DFT results

| Compound | Symmetry | Case | Functional | Remark | Work function [eV] | expt. |
|---|---|---|---|---|---|---|
| VTe$_2$ | R3m, #160 | 2D form, 4 layers | LDA | doubtful | 5.32 | VTe2 (P-3m1): work function 4.7 eV (film, 1 layer, (001) face, 300 K, synchrotron photoemission) |